Calculated properties

With r2SCAN+rVV10, we obtain for Fr2O (space group P-3m1) a B$_{0}$ of 14 GPa. With DFT-HSE06, we obtain for thortveitite (Sc$_{2}$Si$_{2}$O$_{7}$) (space group No. 12) a calculated VBM–CBM gap of 6.39 eV. With r2SCAN+rVV10, we obtain for La$_{3}$NTe (space group No. 63) an E$_{form}$ of -1.37 eV/atom. Calculations on Rb$_{2}$Hf$_{6}$N$_{9}$ (space group No. 162) with DFT-r2SCAN yield a mass density of 8.69 g/cc, a formation energy with respect to competing phases of 65 meV atom⁻¹, a crystal binding energy relative to isolated atoms of 6.42 eV/atom and a total DOS at the Fermi energy of 0.34 per eV per atom. With DFT-r2SCAN, we obtain for the (130) surface plane of Ni$_{12}$Cu$_{2}$Al$_{13}$Ge$_{2}$ (space group No. 83) (no spin) a surface energy per unit area of 1.50 J m-2. With r2SCAN+rVV10, we obtain for the (221) surface plane of NaLi$_{5}$MgTe$_{4}$ (space group No. 15) (against: InP) a semilocal ionization energy of 4.82 eV and an electron affinity at the semilocal level of 1.83 eV. With DFT-r2SCAN, we obtain for Na$_{2}$ThOs$_{4}$Si$_{2}$P$_{2}$ (space group No. 129) (remark: the magnetic order is undecided) a maximum on-site magnetic moment of 0.08 μB, a saturation magnetization of 0.02 T and a Fermi-level spin polarization magnitude of 8 %. Calculations on the (110) surface of AlTaO4 (space group P-421m) with DFT-r2SCAN yield a non-dissociative H$_{2}$ adsorption energy with the r2SCAN functional of -0.28 eV. With DFT-r2SCAN, we obtain for the (0001) surface of W3Pt3C2 (space group P-6m2) a surface energy per unit area of 1.67 J m-2. Calculations on LuCuO2 (space group R-3m) with the study of doping limits (r2SCAN, against HSE06's band edges) yield an E$_{F}$ − E$_{V}$ at the p-type doping limit of -0.19 eV. With DFT-r2SCAN, we obtain for LaAgZn$_{6}$Al$_{4}$Ta$_{4}$O$_{24}$ (space group No. 195) a mass density of 7.47 g/cc and a crystal binding energy relative to isolated atoms of 5.85 eV/atom. Calculations on Mg3VS4 (space group R-3m) with DFT-HSE06 yield a calculated VBM–CBM gap of 2.45 eV. With DFT-r2SCAN, we obtain for the (001) surface of Cu27Pb2Sn24Sb4 (space group C2/m) (slab: large) a H adsorption energy (r2SCAN) of 0.46 eV. Calculations on CaNiGa$_{3}$ (space group No. 107) with DFT-r2SCAN yield a mass density of 5.71 g/cc, a formation energy with respect to competing phases of 52 meV atom⁻¹, a crystal binding energy relative to isolated atoms of 3.53 eV/atom and a total DOS at the Fermi energy of 0.44 per eV per atom. With DFT-r2SCAN, we obtain for ordered Na$_{0.25}$Li$_{0.75}$VO$_{3}$ (space group No. 5) a mass density of 2.97 g/cc, a formation energy with respect to competing phases of 7 meV atom⁻¹ and a crystal binding energy relative to isolated atoms of 5.43 eV/atom. With DFT-r2SCAN, we obtain for La$_{11}$AgNb$_{4}$O$_{28}$ (space group No. 1) a magnetization M of 0.00 μ_B/atom. Calculations on PbSe (space group No. 63) with optB86b-vdW yield an E$_{form}$ of -0.52 eV/atom. Measurements on PbSe (Fm-3m) find a formation enthalpy of -99.5 kJ/mol, or -0.516 eV/atom (298.15 K, recalculated from 473-573 K data, electrochemical cell). Calculations on LiAu$_{14}$Zn$_{10}$In$_{3}$ (space group No. 146) with DFT-r2SCAN yield a formation energy with respect to competing phases of 32 meV atom⁻¹ and a total DOS at the Fermi energy of 0.21 per eV per atom. Calculations on CdSnF$_{6}$ (space group No. 86) with TASK yield a calculated difference between the minimum direct gap and the fundamental gap with the TASK functional of 0.00 eV. With DFT-r2SCAN, we obtain for Ta5Nb4Mo3B4C8 (space group Amm2) a B$_{0}$ of 317 GPa. Calculations on Sr$_{2}$Ag$_{2}$O$_{5}$ (space group No. 84) with DFT-r2SCAN yield a mass density of 5.79 g/cc, a formation energy with respect to competing phases of 70 meV atom⁻¹, a crystal binding energy relative to isolated atoms of 4.08 eV/atom and a total DOS at the Fermi energy of 0.34 per eV per atom. With DFT-r2SCAN, we obtain for the (110) surface plane of FeAl (space group No. 123) an electron work function of 4.58 eV. With DFT-r2SCAN, we obtain for NaTiSe4 (space group P21/c) a cell volume per atom of 24.9 Å^3/atom. When it is measured, the volume is 23.86 Å³/atom (diffraction). With DFT-r2SCAN, we obtain for the (100) surface plane of ordered AgCd$_{2}$InTe$_{0.25}$Se$_{3.75}$ (space group No. 6) a surface energy per unit area of 0.34 J m-2.